Simulation summary

- tetragonal TiCu₂Ag₂Te₄ (space group I4̄2m), biaxially strained by +1.5% in the (001) plane: mBEEF computed band gap 1.15 eV
- trigonal Sn₂Ni₂ScLa (space group P3̄m1), under 1 GPa: HSE06 volume 20.7 Å³/atom
- AgHgPO4 (space group Pc): LDA computed smallest direct gap 1.224 eV
- NiIn2S4 (space group C2/m): HSE12 computed band gap 1.84 eV
- rhombohedral Mo₄Ta (space group R3̄m): PBEsol volume 15.7 Å³/atom
- trigonal Ag₂LaSrP₂ (space group P3̄m1): PET-OMAD-S (machine-learned potential) (remark: without LO-TO splitting) top optical phonon 274 cm-1
- tetragonal SnZn₂In₃ (space group P4/mmm): vdW-DF-cx density of states within about 0.2 eV of the Fermi level 0.424 states/eV per atom
- 3C-GeC: PBEsol computed band gap 1.52 eV
- trigonal Mn₃VGe₂C₂ (space group P3m1): PBEsol (remark: without LO-TO splitting) top optical phonon 680 cm-1
- tetragonal GeSi₃ (space group P4̄m2): PBEsol lowest optical phonon at the zone centre (negative if imaginary) 112.6 cm⁻¹
- SrCaNCl (space group R3m): r2SCAN (remark: doubtful) hole mass (harmonic mean over directions) 2.796 m_e
- monoclinic Ba₂GeTe₄ (space group P2₁/m): HSE06 energy of formation -1.21 eV/atom
- orthorhombic Al₂InAs₃ (space group Pmn2₁): PBEsol energy of formation -0.34 eV/atom
- monoclinic Au₂Ag (space group C2/m): SevenNet-l3i5 (machine-learned potential) lowest optical phonon at the zone centre (negative if imaginary) 58.82 cm⁻¹
- rhombohedral CrY₂N (space group R3̄m): LDA (remark: doubtful: it includes the strain energy of another functional's geometry) energy of formation -0.40 eV/atom
- orthorhombic GaAl₃P₂As₂ (space group Amm2): HSE06 highest zone-centre vibration of the computed cell 425.3 cm⁻¹
- orthorhombic Pt₅Fe (space group Cmmm): EAM (force field) lowest optical phonon at the zone centre (negative if imaginary) 91.86 cm⁻¹
- BaCdF4 (space group Cmc21): r2SCAN static permittivity 10.1
- tetragonal VCdAg₂Te₄ (space group I4̄2m), -1% axial strain in the [001] direction: SevenNet-0 (machine-learned potential) volume 32.7 Å³/atom
- tetragonal Ir₂RuNb (space group P4/mmm): PET-MAD-S 1.6 (machine-learned potential) volume 14.7 Å³/atom
- Pd2CoAu (space group P4/mmm): RPA@PBEsol (remark: doubtful: it includes the strain energy of another functional's geometry) energy of formation -0.05 eV/atom
- hexagonal AgYSi (space group P6̄2m): r2SCAN volume 20.0 Å³/atom
- trigonal Ga₄P₃As (space group P3m1): PBEsol lowest optical phonon at the zone centre (negative if imaginary) 54.53 cm⁻¹
- monoclinic NbTlOBr₄ (space group C2), under 3 GPa: r2SCAN computed band gap 1.04 eV
- monoclinic In₃AuSr₂ (space group Cm): HSE06 energy of formation -0.59 eV/atom
- tetragonal BaSiCl₄F₂ (space group I4/mmm): r2SCAN energy of formation -2.40 eV/atom
- AuSbF6 (space group R-3): PBEsol volume 17.2 Å³/atom
- hexagonal YSeF (space group P6̄m2): r2SCAN volume 18.3 Å³/atom; vs measured: YSeF (Pnma): volume = 21.28 Å³/atom (diffraction)
- orthorhombic SrBaLi₂P₂ (space group Imm2): LDA hole mass (harmonic mean over directions) 0.237 m_e, shear modulus (Hill average) 35.76 GPa, Young's modulus (Hill average) 86.15 GPa, highest zone-centre vibration of the computed cell 431.2 cm⁻¹, energy of mixing from LiBaP and LiSrP in the P63/mmc structure 11.84 meV/atom, Poisson's ratio (Hill average) 0.205
- tetragonal Mo₃TaTi₂ (space group P4mm): PET-OMat-S (machine-learned potential) volume 16.3 Å³/atom
- rhombohedral Pb₇S₂Se₃Te₂ (space group R3m): HSE12s mean electron mass 0.49 m_e
- Ru6Zn2SiGe3 (space group I4mm): MACE-MPA-0 (machine-learned potential) volume 13.6 Å³/atom